Simulation summary

Ga2Au2ScBa in P-3m1 | PET-OMAD-S (machine-learned potential) | c44: 19.03 GPa | isotropic Poisson ratio (VRH): 0.305 | polycrystalline P-wave velocity: 3.501 km/s | vt (polycrystal): 1.855 km/s | Debye temperature from elastic constants: 218.7 K
TiV2Ru in F-43m | AM05 | c44: 60.66 GPa | isotropic Poisson ratio (VRH): 0.347 | polycrystalline P-wave velocity: 6.448 km/s | vt (polycrystal): 3.120 km/s | Debye temperature from elastic constants: 437.3 K
ZnAuAgGeTe4 in I-4 | PBEsol | c44: 25.20 GPa | isotropic Poisson ratio (VRH): 0.341 | polycrystalline P-wave velocity: 3.374 km/s | vt (polycrystal): 1.658 km/s | Debye temperature from elastic constants: 179.4 K
Sr2PdAuN in P4/mmm | PET-MAD-S 1.6 (machine-learned potential) | c44: 24.93 GPa | isotropic Poisson ratio (VRH): 0.269 | polycrystalline P-wave velocity: 3.935 km/s | vt (polycrystal): 2.212 km/s | Debye temperature from elastic constants: 260.0 K
RhMo in P4/mmm | PET-OMAD-S (machine-learned potential) | c44: 171.8 GPa | isotropic Poisson ratio (VRH): 0.272 | polycrystalline P-wave velocity: 6.251 km/s | vt (polycrystal): 3.498 km/s | Debye temperature from elastic constants: 478.4 K
Ga4GeSb2Te in I-42m | PET-MAD-S 1.6 (machine-learned potential) | c44: 38.71 GPa | isotropic Poisson ratio (VRH): 0.256 | polycrystalline P-wave velocity: 4.055 km/s | vt (polycrystal): 2.324 km/s | Debye temperature from elastic constants: 254.0 K
Ta2ZrCN2 in P3m1 | PET-MAD-S 1.6 (machine-learned potential) | c44: 176.5 GPa | isotropic Poisson ratio (VRH): 0.275 | polycrystalline P-wave velocity: 5.761 km/s | vt (polycrystal): 3.211 km/s | Debye temperature from elastic constants: 473.0 K
NbHfSc2O in P4/mmm | CHGNet 0.3.0 (machine-learned potential) | c44: 33.22 GPa | isotropic Poisson ratio (VRH): 0.395 | polycrystalline P-wave velocity: 4.371 km/s | vt (polycrystal): 1.823 km/s | Debye temperature from elastic constants: 234.8 K
AlNb2GaSb2 in P-4m2 | PET-OMat-S (machine-learned potential) | c44: 74.80 GPa | isotropic Poisson ratio (VRH): 0.303 | polycrystalline P-wave velocity: 4.995 km/s | vt (polycrystal): 2.656 km/s | Debye temperature from elastic constants: 327.0 K
Mo4S3SeTe4 in P3m1 | rVV10 | c44: 12.98 GPa | isotropic Poisson ratio (VRH): 0.236
Ca2SrN2 in P-3m1 | SevenNet-0 (machine-learned potential) | c44: 42.37 GPa | isotropic Poisson ratio (VRH): 0.320 | polycrystalline P-wave velocity: 5.682 km/s | vt (polycrystal): 2.923 km/s | Debye temperature from elastic constants: 365.5 K
Ta2W3C5 in P-6m2 | SevenNet-0 (machine-learned potential) | c44: 103.2 GPa | isotropic Poisson ratio (VRH): 0.345 | polycrystalline P-wave velocity: 5.791 km/s | vt (polycrystal): 2.818 km/s | Debye temperature from elastic constants: 423.0 K
HgZrS2 in R-3m | PBEsol | c44: 5.09 GPa | isotropic Poisson ratio (VRH): 0.228
TiAg3LiSe4 in P-43m | LDA+U | c44: 10.87 GPa | isotropic Poisson ratio (VRH): 0.343 | polycrystalline P-wave velocity: 3.231 km/s | vt (polycrystal): 1.580 km/s | Debye temperature from elastic constants: 184.4 K
CsCl-type ruthenium aluminide | PBEsol | c44: 137.0 GPa | isotropic Poisson ratio (VRH): 0.278 | polycrystalline P-wave velocity: 6.822 km/s | vt (polycrystal): 3.786 km/s | Debye temperature from elastic constants: 531.5 K; vs experiment: Poisson's ratio = 0.28 (polycrystal, experimental column of Table 8)
ScY3C2Se2 in P3m1 | PET-OMat-S (machine-learned potential) | c44: 69.25 GPa | isotropic Poisson ratio (VRH): 0.220 | polycrystalline P-wave velocity: 6.019 km/s | vt (polycrystal): 3.605 km/s | Debye temperature from elastic constants: 442.2 K